WAlS4 [No. 12] by HSE06 -> formation energy per atom -0.70 eV atom⁻¹
ZrTeHBr [No. 160] by BEEF-vdW -> atomic volume 22.8 Å^3/atom
V3CN2 [Ima2], on the lattice of Ta3CN2 by r2SCAN -> mean nearest-neighbor separation 2.017 Å, average first-shell bond length around the V site 2.159 Å
HgSiF6 (mercury(II) hexafluorosilicate) [No. 148] by SevenNet-0 (machine-learned potential) -> atomic volume 13.7 Å^3/atom
V5RhZn2 [P-4m2] by MACE-MPA-0 (machine-learned potential) -> lowest optical-branch frequency at the BZ center (negative for an imaginary mode) 80.25 cm⁻¹
HfNbMo2N4 [No. 10] by PBEsol -> average DOS within approximately ±0.2 eV of the Fermi level 0.407 states/eV per atom, G_VRH 193.5 GPa, Young's modulus (Voigt–Reuss–Hill average) 486.4 GPa, Hill-averaged Poisson ratio 0.257, longitudinal wave velocity of the polycrystalline aggregate 7.566 km s⁻¹, transverse wave speed cT in a polycrystalline solid 4.327 km s⁻¹
IrCu8 [No. 139], +1.5% axial strain along [110] at fixed cross-section by HSE06 -> calculated E_gap 0.00 eV
CaCu2InS4 [No. 121] by vdW-DF-cx -> lowest optical-branch frequency at the BZ center (negative for an imaginary mode) 90.36 cm⁻¹
Ni2Ag3 [No. 166] by r2SCAN -> formation energy per atom 0.28 eV atom⁻¹
spinel zinc gallate [No. 227] by PBEsol (remark: without LO-TO splitting) -> highest phonon wavenumber at q = 0 (without LO–TO splitting) 684 cm⁻¹ [experiment: highest zone-centre phonon 714 cm⁻¹ (Raman)]
RbKMgGeO4 [No. 82] by PBEsol -> C33 55.08 GPa, C44 22.40 GPa, max. Γ phonon freq. (computed cell) 772.5 cm⁻¹, mixing enthalpy with respect to I-4 K2MgGeO4 and I-4 Rb2MgGeO4 10.28 meV atom⁻¹, Hill-averaged Poisson ratio 0.340, longitudinal wave velocity of the polycrystalline aggregate 4.803 km s⁻¹
KLiCu2Br4 [No. 23] by r2SCAN -> harmonic mean of the directional hole effective masses 1.159 mₑ
K2NaTa3O9 [No. 164] by MACE-MPA-0 (machine-learned potential) -> atomic volume 12.9 Å^3/atom
PbHgSe2 [R3m] by r2SCAN+rVV10 (remark: doubtful) -> harmonic mean of the directional hole effective masses 1.041 mₑ
LuCdPO [No. 166] by r2SCAN -> lowest optical-branch frequency at the BZ center (negative for an imaginary mode) 72.64 cm⁻¹
HfSeTe [P3m1], +3% biaxial strain in the (0001) plane by HSE12s -> calculated Eg (direct) 1.516 eV
Na2PdF6 [P-3m1] by r2SCAN -> atomic volume 12.2 Å^3/atom
Te [Cmmm] by HSEsol -> calculated E_gap 0.00 eV [experiment: Te (trigonal): band gap 0.33 eV (300 K, direct)]
WAg2Cu [Pmmm] by r2SCAN -> atomic volume 15.4 Å^3/atom
RbO2Cl [No. 63] by r2SCAN -> D_calc 3.169 g/cc, mean nearest-neighbor separation 1.917 Å, unit-cell parameter a 6.351 Å, lattice constant b 6.461 Å, unit-cell parameter c 7.811 Å, avg. NN distance at the Rb site (8 neighbors) 3.043 Å
AgZnAsO4 [No. 82] by r2SCAN -> lowest optical-branch frequency at the BZ center (negative for an imaginary mode) 54.00 cm⁻¹, mean electronic dielectric constant ε∞ 3.447, mean long-wavelength refractive index 1.857, Δn (ne − no) -0.064
InScO2 [R-3m] by PBEsol -> atomic volume 15.2 Å^3/atom
Al4CSO3 [No. 36] by LDA (remark: doubtful) -> harmonic mean of the directional hole effective masses 2.617 mₑ
HgMg4Se2Te3 [No. 160] by HSE06 -> formation energy per atom -0.99 eV atom⁻¹
Ge3Se5O [No. 1] by SevenNet-0 (machine-learned potential) -> bulk modulus K 25 GPa
WPt2Cu [No. 123] by r2SCAN -> average DOS within approximately ±0.2 eV of the Fermi level 0.439 states/eV per atom, mean Fermi speed 5.734 10⁵ m/s, isotropically averaged Drude plasma energy 5.940 eV, in-plane Drude plasma frequency 6.117 eV, free-carrier plasma energy in the c direction 5.571 eV, direction-averaged ρλ 10.32 10⁻¹⁶ Ω m²
BiSbOS2 [No. 129] by r2SCAN+D3(BJ) -> lowest optical-branch frequency at the BZ center (negative for an imaginary mode) -163.1 cm⁻¹
Mg4GaSn [P4/mmm] by PET-MAD-S 1.6 (machine-learned potential) (remark: without LO-TO splitting) -> highest phonon wavenumber at q = 0 (without LO–TO splitting) 266 cm⁻¹
Si (silicon) [No. 11] by r2SCAN (remark: doubtful: two programs disagree under PBEsol) -> directionally averaged lattice thermal conductivity κL at 300 K 59.43 W m⁻¹ K⁻¹, average κL at 300 K (isotopically pure) 61.76 W m⁻¹ K⁻¹ [experiment: Si (diamond cubic, Fd-3m): thermal conductivity 150 W/(m K) (300 K)]
K2AgOI [P4/mmm] by r2SCAN -> lowest optical-branch frequency at the BZ center (negative for an imaginary mode) 44.85 cm⁻¹, directionally averaged lattice thermal conductivity κL at 300 K 2.125 W m⁻¹ K⁻¹, κL perpendicular to c at 300 K 1.340 W m⁻¹ K⁻¹, c-axis lattice thermal conductivity at 300 K 3.695 W m⁻¹ K⁻¹, average κL at 300 K (isotopically pure) 2.131 W m⁻¹ K⁻¹
LuSbO4 [No. 13] by PBEsol (remark: without LO-TO splitting) -> highest phonon wavenumber at q = 0 (without LO–TO splitting) 724 cm⁻¹
HfNiGe [No. 186] by HSE06 -> formation energy per atom -0.82 eV atom⁻¹